Computed values

According to vdW-DF-cx, ScNbFe4 [F-43m] has a magnetic moment of 0.91 μB/atom. Experimentally, Sc0.5Nb0.5Fe2 (alloy, P63/mmc) has a saturation moment per atom of 0.1433 μB (4 K, magnetometry). At the DFT (PBEsol) level, Ni2CuZn [C2/m] (using the Ir2CuZn cell parameters) shows a magnetic moment of 0.07 μB/atom. At the r2SCAN meta-GGA level, CoPt3 [Pm-3m] (-3% biaxial strain in the (001) plane) shows a magnetic moment of 0.75 μB/atom. Experiment gives unstrained Co0.25Pt0.75 (Pm-3m) a saturation moment per atom of 0.61 μB. At the HLE17 level, TiReS3Se [P3m1] (remark: doubtful: the run may have ended in a false, metastable or unconverged electronic or spin state) shows a magnetic moment of 0.06 μB/atom. At the DFT (PBEsol) level, TiRuAl2 [Fm-3m] (using the TiAgAl2 cell parameters) shows a magnetic moment of 0.11 μB/atom. At the r2SCAN meta-GGA level, CoCu5 [Cmmm] shows a magnetic moment of 0.29 μB/atom. According to M08-HX, FeAs2O [Pmc21] has a magnetic moment of 0.00 μB/atom. At the r2SCAN meta-GGA level, MgCeSn [I4/mmm] shows a magnetic moment of 0.38 μB/atom. At the DFT (PBEsol) level, manganese(II) oxide [Cmc21] (-3% equibiaxial strain in (001)) (remark: doubtful: it relaxed to a cell whose proportions differ from the given one's by over 8%) shows a magnetic moment of 0.00 μB/atom. At the r2SCAN+rVV10 level, VHf2S2Se4 [C2] shows a magnetic moment of 0.12 μB/atom. According to HSE12, Mg2VO4 [C2/m] has a magnetic moment of 0.14 μB/atom. At the rVV10 level, TiVTaS6 [P3m1] shows a magnetic moment of 0.11 μB/atom. At the MGGAC level, PbMoF6 [R-3] shows a magnetic moment of 0.25 μB/atom. At the HISS level, MoCd4 [Im-3m] shows a magnetic moment of 0.80 μB/atom. According to DFT-LDA, MoVS4 [P-6m2] has a magnetic moment of 0.00 μB/atom. According to r2SCAN meta-GGA, Heusler Co2FeSi (+0.75% equibiaxial strain in (001)) has a magnetic moment of 1.50 μB/atom. In the lab, unstrained Co2FeSi (Fm-3m) shows a saturation moment per atom of 1.49 μB (bulk). At the r2SCAN meta-GGA level, CrFe2ZnN [P4/mmm] shows a magnetic moment of 1.16 μB/atom. At the r2SCAN+rVV10 level, VWS4 [Amm2] shows a magnetic moment of 0.16 μB/atom. At the r2SCAN meta-GGA level, Ca2CoPt3 [R-3m] (remark: not the ground state) shows a magnetic moment of 0.32 μB/atom. According to HSE06 hybrid DFT, Sr2MnZnO2S2 [Cm] has a magnetic moment of 0.00 μB/atom. At the DFT (PBEsol) level, CdNiC2O6 [R-3] (+1% biaxial strain in the (0001) plane) shows a magnetic moment of 0.20 μB/atom. According to WC, Cd2Fe3Si [R-3m] has a magnetic moment of 1.02 μB/atom. According to optB88-vdW, RbReCl6 [R-3] has a magnetic moment of 0.25 μB/atom. According to PBEsol+SOC, Ni3Ga [Pm-3m] has a magnetic moment of 0.18 μB/atom. Experiment gives Ni3Ga (Pm-3m) a saturation moment per atom of 0.122 μB (doped with 1 at.% Fe; printed per Fe atom, magnetization). At the DFT-LDA level, NiCuAg2 [C2/m] shows a magnetic moment of 0.00 μB/atom. According to WC, CrNi3 [Pm-3m] (using the CrIr3 cell parameters) has a magnetic moment of 0.57 μB/atom. At the optB86b-vdW level, CuCd2GaO4 [I-42m] shows a magnetic moment of 0.02 μB/atom. At the rev-vdW-DF2 level, SnFe3Ge2 [P6/mmm] (under uniaxial strain of -1.5% in the [11-20] direction) shows a magnetic moment of 0.65 μB/atom. According to r2SCAN meta-GGA, MnZn4 [Im-3m] (remark: not the ground state) has a magnetic moment of 0.00 μB/atom. According to DFT-LDA, Mn2Ge [P63/mmc] (-1% equibiaxial strain in (0001)) has a magnetic moment of 1.64 μB/atom. At the r2SCAN meta-GGA level, MoCo2 [Immm] (+3% equibiaxial strain in (001)) shows a magnetic moment of 0.86 μB/atom. At the SCAN+rVV10 level, MgVI4 [R-3m] (under uniaxial strain of +3.6% in the [11-20] direction) shows a magnetic moment of 0.50 μB/atom.